crystal & symmetry & theory & result & lab value \\
\hline
iron pyroborate & P$\bar{1}$ & revTPSS & a-axis length 3.215 Å; lattice constant b 6.163 Å; c 9.394 Å; unit-cell parameter α 104.46 °; β 90.36 °; angle between the a and b axes 91.46 ° & a = 3.239, b = 6.168, c = 9.387 Å (single crystal, single-crystal X-ray diffraction, on the paper's own axes) \\
B4 Mn3 & Immm & r²SCANh & a-axis length 2.942 Å; lattice constant b 3.044 Å; c 12.947 Å & a = 2.96, b = 3.032, c = 12.86 Å (diffraction, on the paper's own axes) \\
rutile MgF2 & P42/mnm & PBE0 & a-axis length 4.639 Å; c 3.056 Å & a = 4.64, c = 3.06 Å (rutile) \\
I6 Pb5 S2 & C2/m & revTPSS & a-axis length 14.573 Å; lattice constant b 4.469 Å; c 14.764 Å; β 98.33 ° & a = 14.338, b = 4.437, c = 14.552 Å (single crystal, single-crystal X-ray diffraction, on the paper's own axes) \\